[SCAN] NiPt₂ (space group Cmmm): total magnetic moment per atom = 0.52 μB per atom
[GW (G0W0 from r2SCAN)] calcium thioaluminate (CaAl₂S₄) (space group I422), uniaxially strained by +1.6% along [100], zero transverse strain: computed band gap = 5.51 eV; vs experiment: CaAl2S4 (Fddd): optical gap 4.83 eV (at 13 K, by optical absorption, on a single crystal)
[PBEsol+D3] CdZn₂O₃ (space group P3m1) (remark: doubtful: it includes the strain energy of another functional's geometry): formation energy per atom = -1.32 eV atom⁻¹
[DFT-r2SCAN] Ti₈Ir₃Cu₅ (space group P4mm), fixed Ti₈Co₃Cu₅ cell: mean NN distance = 2.553 Å, ⟨d⟩ from the Ir site to its 14 NNs = 2.783 Å
[DFT-PBEsol] AuSnSb (space group P3m1): Debye temperature from elastic constants = 157.5 K
[mBJ] brookite (titania), uniaxial strain ∥ [100]: +0.75%: computed band gap = 3.21 eV; vs experiment: unstrained TiO2 (brookite, Pbca): band gap 3.0 eV
[optB88-vdW] sodium hydrogen selenide (NaHSe) (space group Ama2) (remark: doubtful): harmonic average of the effective mass of holes over crystal directions = 0.991 mₑ
[HSE06+D3(BJ)] monoclinic ferrocene (C₁₀H₁₀Fe), under 4 GPa pressure: computed smallest valence-to-conduction band gap at the same k-point = 4.995 eV
[SevenNet-l3i5 (machine-learned potential)] triiron aluminide (Fe₃Al) (space group I4/mmm), (001) biaxial strain, ε = -3%: cell volume per atom = 12.0 Å^3/atom
[DFT-r2SCAN] Cu₂HgSnSe₂S₂ (space group Fmm2): lattice constant a = 8.087 Å, cell parameter along the b axis = 8.098 Å, unit cell dimension c = 11.23 Å, density ρ = 6.039 g/cm³, mean NN distance = 2.391 Å, shortest Cu–neighbor distance in the first coordination shell = 2.298 Å
[r2SCAN+rVV10] Co₄MgIn₃ (space group P4/mmm): formation energy per atom = 0.23 eV atom⁻¹
[LDA (VWN)] Fe₆AlGe (space group P-6m2), FM state: density of states N(E) averaged over approximately E_F ± 0.2 eV = 0.951 states/eV per atom, DOS spin polarization near E_F = -3.52 %, max. atomic spin moment m_s = 1.997 μB